formula & symmetry & case & theory & result & expt. \\
\hline
MoOF4 & P21 & - & r²SCAN+D4 & magnetic moment 0.00 μB per atom & - \\
BeHfF6 & Cmcm & - & r2SCAN meta-GGA & magnetic moment 0.00 μB per atom & - \\
Mg2CuCd2P3 & Imm2 & - & r2SCAN meta-GGA & magnetic moment 0.00 μB per atom & - \\
LiCuGa & P-3m1 & - & a learned potential, Reuss's bound at 300 K, on a structure that the potential relaxed and DFT didn't & Reuss-averaged bulk modulus BR at 300 K (ML potential) 61.7 GPa & - \\
Tc3CoSi2 & P4/mmm & - & DFT (PBE) & mass per unit volume 8.87 g/cm^3; energy above the convex hull of competing phases 105 meV atom⁻¹; E_coh per atom 6.11 eV/atom; DOS at the Fermi level 0.87 per eV per atom & - \\
CsK4SbTe & P4/mmm & temperature: 300 & r²SCAN+rVV10 & lattice thermal conductivity along the most conductive direction at 300 K (BTE, r2SCAN) 0.67 W/(m·K); κ_lat along the lowest-conductivity axis (T = 300 K, BTE, r²SCAN) 0.63 W/(m·K); highest-to-lowest directional ratio of lattice thermal conductivity κl at 300 K obtained by solving the BTE with r2SCAN force constants 1.06; κL (avg., isotopically pure, 300 K, r2SCAN-BTE) 0.65 W/(m·K); average phonon linewidth-to-frequency ratio at 300 K from the Boltzmann transport equation with r2SCAN 7.3 %; thermal-conductivity-weighted median phonon mean free path at 300 K from r2SCAN BTE calculations 15.6 nm & - \\
LiNbO3-type FeGaO3 & R3c & - & r2SCAN meta-GGA & V/N 9.8 Å³ per atom & - \\
MgZnGe2As4 & I-4 & - & r²SCAN+rVV10, averaged at 300 K & direction-averaged hole mass 0.35 m₀ & - \\
CaSb3O4Br3 & I4mm & - & r²SCAN+rVV10 & mass per unit volume 5.60 g/cm^3; energy above the convex hull of competing phases 28 meV atom⁻¹; E_coh per atom 3.99 eV/atom & - \\
Rb5AgSb2 & R-3m & - & a learned potential, quasi-harmonic to first order, on a structure that the potential relaxed and DFT didn't & average linear thermal expansion coefficient at 300 K (machine-learning potential) 40.5 ppm/°C; MLIP-predicted mode-averaged Gruneisen parameter at T = 300 K 1.89; αV KT (300 K, ML potential) 1.93 MPa/K; linear thermal expansion coefficient along the a axis at 300 K from a machine-learning potential 48.6 ppm/°C; αb (300 K, MLIP) 48.6 ppm/°C; linear thermal expansion coefficient αc at 300 K calculated with a machine learning interatomic potential 24.4 ppm/°C & - \\
O3-LiFeO2 & - & - & a learned potential, Reuss's bound at 300 K, on a structure that the potential relaxed and DFT didn't & Reuss-averaged bulk modulus BR at 300 K (ML potential) 121.6 GPa & LiFeO2 (disordered rock salt, Fm-3m): bulk modulus = 152.8 GPa (300 K, synchrotron powder XRD) \\
GaBr2 & Pnna & - & an independent-particle absorption spectrum (r²SCAN+rVV10, shifted to HSE06's gap) & birefringence Δn at 589 nm 0.044; refractive index at 589 nm 2.10; theoretical absorption onset relative to the band gap 0.41 eV & - \\
Sr3CaTl12 & Im-3m & - & r2SCAN meta-GGA & theoretical energy band gap 0.00 eV & - \\
NaIn2AlF6 & Fm-3m & - & r²SCAN+rVV10 & magnetic moment 0.00 μB per atom & - \\
NaAcTi2O6 & Amm2 & - & rev-vdW-DF2 & magnetic moment 0.00 μB per atom & - \\
LiScS2 & P3m1 & - & r2SCAN meta-GGA & formation enthalpy -1.99 eV/atom & - \\